DFT results

Cu<sub>2</sub>Ag<sub>2</sub>SO (space group Cmm2) by r²SCAN => m<sub>e</sub>* 0.64 m0
Cs<sub>2</sub>NiO<sub>2</sub> (space group I4/mmm) by GGA-PBEsol => unit cell dimension a 4.353 Å, c-axis lattice parameter 13.39 Å [lab value: a = 4.407, c = 13.561 Å (298 K, powder X-ray diffraction)]
CsRbH<sub>2</sub>(11-20) surface (space group R-3m), 6.4 Å film by MACE-MPA-0 (machine-learned potential) => specific surface energy 0.29 J m-2
KAgBr<sub>2</sub>(10-10) surface (space group P-3m1), 11.0 Å film by r²SCAN => specific surface energy 0.16 J m-2
zinc-blende cadmium sulphide(110) surface, 8.3 Å film by PET-OMat-S (machine-learned potential) => specific surface energy 0.35 J m-2
Si<sub>2</sub>CGe (space group P3m1), boron at the carbon position (B<sub>C</sub>) (site 3 of 4), 1 in 12 by r²SCAN => electronic DOS in a window of about ±0.4 eV centered on the Fermi energy 0.111 states/eV per atom
MgPbO2 (space group P4mm), sheet, 4 layers by GGA-PBE (remark: doubtful) => electron affinity (EA) 2.56 eV
HfTi<sub>2</sub>VO<sub>8</sub> (space group Cm) by TPSS (remark: doubtful: it includes the strain energy of another functional's geometry) => ΔE<sub>f</sub> -2.98 eV/atom
CdTiPAs (space group R3m), neutral arsenic-on-phosphorus antisite (As<sub>P</sub>), under +1% of biaxial strain in the (0001) plane (on the ordered crystal's own axes), 32-atom cell, from the pure elements by GGA-PBEsol => formation energy 0.16 eV
CdO (space group Fm-3m), neutral O vacancy, 32-atom cell, O-rich by SevenNet-l3i5 (machine-learned potential) => formation energy 2.87 eV
HfSnS<sub>2</sub>Se<sub>2</sub> (space group Pm), isolated sheet, 2 layers by r²SCAN (remark: doubtful) => workfunction 6.07 eV
Li2ZnOSe (space group P4/mmm) by GGA-PBE => computed largest energy gap near the Fermi level 0.224 eV, computed HOMO-LUMO gap 0.224 eV
Si<sub>2</sub>SnGe (space group P-4m2) by rev-vdW-DF2 => shear modulus (VRH average) 43.71 GPa, VRH-averaged elastic modulus E 106.0 GPa, isotropic Poisson ratio (VRH) 0.212, polycrystalline longitudinal sound velocity 5.402 km s⁻¹, aggregate shear-wave velocity V<sub>S</sub> 3.264 km s⁻¹, Θ<sub>D</sub> (elastic) 367.2 K
Ti<sub>2</sub>AlC MAX phase, tantalum at the titanium position (Ta<sub>Ti</sub>), 1 in 16 by GGA-PBEsol => electronic DOS in a window of about ±0.4 eV centered on the Fermi energy 0.387 states/eV per atom
La<sub>3</sub>Si<sub>2</sub> (space group P4/mbm), arsenic at the silicon position (As<sub>Si</sub>), 1 in 12 by GGA-PBEsol => substitution energy -1.30 eV
tin diselenide(110) surface (space group I-42d), 17.8 Å film by HSE06@PBE => computed lowest direct band-gap energy E<sub>dir</sub> 2.001 eV [lab value: SnSe2 (phase not stated): smallest direct gap = 1.97 eV (single crystal, 77 K, allowed direct transitions, n-type, optical absorption)]
Ag<sub>2</sub>InSn(010) surface (space group P2<sub>1</sub>/m), 4.9 Å film by r²SCAN => workfunction 4.29 eV
HfMoN<sub>2</sub> (space group P-6m2) by GGA-PBE => unit cell dimension a 2.959 Å, c-axis lattice parameter 5.821 Å
TaN (space group P-6m2), (11-20) surface, 7.3 Å film by GGA-PBE => specific surface energy 3.07 J m-2
InGaN<sub>2</sub> (space group Pmn2<sub>1</sub>) by PET-OMat-S (machine-learned potential) => B<sub>0</sub> 138 GPa
Na<sub>3</sub>Ag<sub>2</sub>Cl<sub>5</sub>(100) surface (space group C2/m), 5.7 Å film by GGA-PBE => electron affinity (EA) 3.85 eV
Cu<sub>2</sub>InGaO<sub>4</sub>(10-10) surface (space group P-3m1), 13.6 Å film by revPBE+D3(BJ) => electron affinity (EA) 4.41 eV
Hf2ZrSe5Te (space group P3m1), I substituting for Te, 1 in 4 by SevenNet-0 (machine-learned potential) (remark: doubtful: it includes the strain energy of another functional's geometry) => substitution energy -0.27 eV
Li3Ag3Cl5Br (space group P3m1), neutral Ag interstitial, 36-atom cell, from the pure elements by PET-OMat-S (machine-learned potential) => formation energy 1.49 eV